Simulation summary

## Hf2Zr2S3Se5 [P3m1, no. 156], +3% (0001) biaxial strain, out-of-plane dimension fixed
r²SCAN+D3(BJ) results
lowest q = 0 optical phonon frequency ν_opt (minus sign if imaginary): 13.42 1/cm

## Mg2PN3 [Cmc21, no. 36], -0.5% uniaxial strain parallel to [001]
DFT (r2SCAN) results
remark: without LO-TO splitting
top zone-centre optical mode: 1003 1/cm

## TiTaMnIr [F-43m, no. 216]
DFT (r2SCAN) results
electronic density of states near the Fermi level (within about 0.2 eV): 0.760 states/eV per atom
average band velocity magnitude at E_F: 3.429 10⁵ m/s
spin polarization around the Fermi energy: 48.76 %
largest atomic spin magnetic moment: 1.535 Bohr magnetons

## LiCaCoH6 [F-43m, no. 216]
DFT (r2SCAN) results
lowest q = 0 optical phonon frequency ν_opt (minus sign if imaginary): 174.8 1/cm
average high-frequency dielectric constant: 3.967
direction-averaged n(0): 1.992
optical birefringence (extraordinary minus ordinary): 0.000

## ceria (CeO2) [Fm-3m], +0.5% biaxial strain in the (111) plane
hybrid DFT (HSE06) results
calculated bandgap energy: 3.59 eV
experiment: unstrained CeO2 (Fm-3m): optical gap = 3.25 eV (from O 2p to Ce 4f states, at an unstated temperature, by diffuse reflectance)

## BaPbSe2 [R-3m, no. 166]
DFT (PBEsol) results
lowest q = 0 optical phonon frequency ν_opt (minus sign if imaginary): 46.78 1/cm
average high-frequency dielectric constant: 8.742
direction-averaged n(0): 2.957

## La2AuAl7 [P4mm, no. 99]
vdW-DF-C09 results
remark: doubtful: the average over energy may be far from the value at the Fermi level itself, and can even change the other way
electronic density of states near the Fermi level (within about 0.2 eV): 0.399 states/eV per atom

## Zr2Ni2Sn [Cmmm], +0.75% biaxial strain in the (010) plane
DFT (r2SCAN) results
cell volume per atom: 17.7 Å3/atom
experiment: unstrained Zr2Ni2Sn (P4/mbm): volume = 17.05 Å³/atom (diffraction)

## Rb2CrBr4 [I4/mmm, no. 139], at the lattice parameters of Rb2CrCl4
hybrid DFT (HSE06) results
largest atomic spin magnetic moment: 3.675 Bohr magnetons

## GeSi3 [I-42d], +3% uniaxial strain along [100], other dimensions held
DFT (LDA) results
remark: without LO-TO splitting
top zone-centre optical mode: 486 1/cm
experiment: Si0.75Ge0.25 (diamond-type random alloy, Fd-3m): highest zone-centre phonon = 502 cm⁻¹ (film, 300 K, Raman scattering)

## BaPt4Cd [F-43m, no. 216], at the lattice parameters of BaPt4In
hybrid DFT (HSE06) results
lowest q = 0 optical phonon frequency ν_opt (minus sign if imaginary): 63.08 1/cm

## Li4NI [R-3m]
PET-MAD-S 1.6 (machine-learned potential) results
remark: without LO-TO splitting
top zone-centre optical mode: 660 1/cm

## B3 SrTe
DFT (PBEsol) results
energy relative to the rock-salt phase: 341.4 meV atom⁻¹

## NaZr2BiTe2 [R-3m, no. 166], under 4.5 GPa
PET-OMAD-S (machine-learned potential) results
remark: doubtful: it relaxed to a cell whose proportions differ from the given one's by over 8%; without LO-TO splitting
top zone-centre optical mode: 235 1/cm

## Heusler ZrPd2Al [Fm-3m]
RPA@r²SCAN results
formation energy: -0.84 eV/atom

## Pb3SnS4 [C2/m, no. 12], biaxial ε_∥ = +1.5%, (001) plane
HSE03 results
calculated bandgap energy: 0.31 eV